{"formula": "CO2", "sg": "R-3m", "case": "P = 1.5 GPa", "xc": "rVV10", "atomic volume [Å^3/atom]": 13, "measured": "CO2 (Pa-3) at ambient pressure: volume 14.82 Å³/atom (150 K, diffraction)"}
{"formula": "CuTi3Zn2", "sg": "P4/mmm", "xc": "PBEsol+SOC", "calculated band gap [eV]": 0.0}
{"formula": "MgAgCl3", "sg": "P-31m", "case": "-1.2% biaxial strain in the (11-20) plane", "xc": "PET-MAD-S 1.6 (machine-learned potential)", "atomic volume [Å^3/atom]": 23}
{"formula": "H6NaOsY", "sg": "F-43m", "case": "P = 8 GPa", "xc": "HISS", "calculated band gap [eV]": 4.9}
{"formula": "LuCoPO", "sg": "P4/nmm", "case": "+1.5% biaxial strain in the (001) plane", "xc": "DFT-HSE06", "magnetic moment per atom [Bohr magnetons per atom]": 0.2}
{"formula": "AlInO7Si2", "sg": "C2", "xc": "DFT-PBEsol", "atomic volume [Å^3/atom]": 11}
{"formula": "CuIr3Y2", "sg": "R-3m", "xc": "DFT-PBEsol", "elastic stiffness constant C33 [GPa]": 293.6, "elastic stiffness constant C44 [GPa]": 60.59, "Drude ħω_p (rms average over x, y and z) [eV]": 3.997, "in-plane Drude plasma frequency [eV]": 4.004, "Drude plasma frequency for light polarized along c [eV]": 3.984, "(ρλ)_avg over directions [10⁻¹⁶ Ω m²]": 11.82}
{"formula": "As2BiLu3", "sg": "P-3m1", "xc": "DFT-PBEsol", "calculated band gap [eV]": 0.0}
{"formula": "B4Cr", "sg": "Immm", "case": "(001) biaxial strain, ε = +1.6%", "xc": "r2SCAN+rVV10", "atomic volume [Å^3/atom]": 8, "measured": "unstrained B4Cr (Immm): volume 7.48 Å³/atom (293 K, diffraction)"}
{"formula": "Ag2CdSiTe4", "sg": "I-42m", "xc": "DFT-r2SCAN", "remark": "without LO-TO splitting", "highest phonon wavenumber at q = 0 (without LO–TO splitting) [1/cm]": 346}
{"formula": "Ni2RhTi", "sg": "I4/mmm", "xc": "DFT-r2SCAN", "calculated band gap [eV]": 0.0}
{"formula": "CdHfN2", "sg": "I41/amd", "xc": "WC", "Debye temperature from elastic wave velocities [K]": 422.7}
{"formula": "TiWAl", "sg": "P63/mmc", "xc": "DFT-HSE06", "atomic volume [Å^3/atom]": 15}
{"formula": "ordered Mg0.5Zn0.5ZrBi", "sg": "Imma", "xc": "DFT-HSE06", "atomic volume [Å^3/atom]": 24}
{"formula": "CaCuSiY", "sg": "F-43m", "xc": "DFT-r2SCAN", "formation energy from the elements [eV atom⁻¹]": -0.4}
{"formula": "HfSe3", "sg": "P2_1/m", "xc": "HSE06+D3(BJ)", "calculated lowest direct bandgap [eV]": 1.023}
{"formula": "ordered Rb0.5K0.5Br", "sg": "R-3m", "xc": "r2SCAN0+SOC", "atomic volume [Å^3/atom]": 39}
{"formula": "Au4Eu2GaIn2Zn", "sg": "C222", "xc": "DFT-HSE06", "calculated band gap [eV]": 0.0}
{"formula": "Ga3In2N4Sb", "sg": "Imm2", "xc": "HSE12s", "atomic volume [Å^3/atom]": 17}
{"formula": "Ca2OTe", "sg": "P4/nmm", "xc": "DFT-HSE06", "calculated lowest direct bandgap [eV]": 2.785}
{"formula": "Ge2S7Sc2", "sg": "C2/m", "xc": "DFT-r2SCAN", "atomic volume [Å^3/atom]": 23}
{"formula": "AlInSSe2", "sg": "Cc", "xc": "DFT-PBEsol", "formation energy from the elements [eV atom⁻¹]": -0.7}
{"formula": "Al2NP", "sg": "R3m", "xc": "rVV10", "calculated band gap [eV]": 0.0}
{"formula": "Pb6S5Se", "sg": "P-3m1", "xc": "DFT-r2SCAN", "atomic volume [Å^3/atom]": 27}